Calculated properties

With r2SCAN+rVV10, we obtain for hexagonal TeTl$_2$ (P6$_3$/mmc) a bulk modulus B of 22 GPa.
With r2SCAN meta-GGA, we obtain for hexagonal ordered PdIn$_{0.5}$Al$_{0.5}$ (P6$_3$/mmc) a bulk modulus B of 135 GPa.
With r2SCAN meta-GGA, we obtain for orthorhombic Bi$_2$MgO$_6$ (Pbcn) a bulk modulus B of 118 GPa.
Calculations on L12 Pt3Sn (Pm-3m) with GGA-PBEsol yield a bulk modulus B of 230 GPa.
With r2SCAN+rVV10, we obtain for tetragonal La$_2$Pa (I4/mmm) a bulk modulus B of 40 GPa.
With r2SCAN meta-GGA, we obtain for HgIn3Ge3SbO14 (R-3m) a bulk modulus B of 211 GPa.
With r2SCAN meta-GGA, we obtain for orthorhombic N$_{12}$Nb$_7$Ti (Pmm2) a bulk modulus B of 322 GPa.
Experiment gives O6V2Zn (monoclinic ambient phase, C2/m) a bulk modulus of 129 GPa (300 K, high-pressure synchrotron powder XRD). With r2SCAN+U+rVV10, we obtain for monoclinic O$_6$V$_2$Zn (C2/c) a bulk modulus B of 67 GPa.
With r2SCAN+rVV10, we obtain for orthorhombic ordered Cd$_{0.5}$Zn$_{0.5}$Se$_{0.5}$S$_{0.5}$ (Pca2$_1$) a bulk modulus B of 65 GPa.
With r2SCAN+rVV10, we obtain for Bi3Sb2Br2F13 (Cc) a bulk modulus B of 30 GPa.
Calculations on tetragonal Al$_2$CaNa$_2$O$_{12}$P$_2$Si (I4$_1$/acd) with r2SCAN meta-GGA yield a bulk modulus B of 149 GPa.
Calculations on Ta3W2Ni4 (I4/mmm) with r2SCAN meta-GGA yield a bulk modulus B of 249 GPa.
Calculations on BaMg4Ga (Pmma) with r2SCAN meta-GGA yield a bulk modulus B of 30 GPa.
Calculations on trigonal Cu$_2$Te$_4$Ti (P$\bar{3}$m1) with r2SCAN+D4 yield a bulk modulus B of 29 GPa.
With r2SCAN+rVV10, we obtain for tetragonal Cu$_2$MoTe$_4$ (I$\bar{4}$2m) a bulk modulus B of 27 GPa.
With r2SCAN meta-GGA, we obtain for Ag4Bi2O5 (Pnna) a bulk modulus B of 42 GPa.
Calculations on tetragonal N$_{17}$Nb$_{16}$ (I$\bar{4}$m2) with GGA-PBEsol yield a bulk modulus B of 336 GPa.
Calculations on Pb5La2S8 (C2/m) with r2SCAN+rVV10 yield a bulk modulus B of 57 GPa.
Calculations on γ-AlNaO$_2$ with r2SCAN meta-GGA yield a bulk modulus B of 86 GPa.
Calculations on tetragonal Au$_2$Bi$_3$La$_5$Sb$_2$ (I4/mmm) with r2SCAN+D4 yield a bulk modulus B of 57 GPa.
Calculations on cubic PdScSn (F$\bar{4}$3m) with r2SCAN meta-GGA yield a bulk modulus B of 103 GPa.
Calculations on hexagonal Pd$_6$SiZn$_2$ (P$\bar{6}$2m) with r2SCAN meta-GGA yield a bulk modulus B of 163 GPa.
Calculations on tetragonal Be$_3$N$_{10}$Si$_5$Zn$_2$ (I$\bar{4}$) with r2SCAN meta-GGA yield a bulk modulus B of 227 GPa.
Calculations on hexagonal InN$_6$Re$_3$ (P6$_3$22) with r2SCAN meta-GGA yield a bulk modulus B of 206 GPa.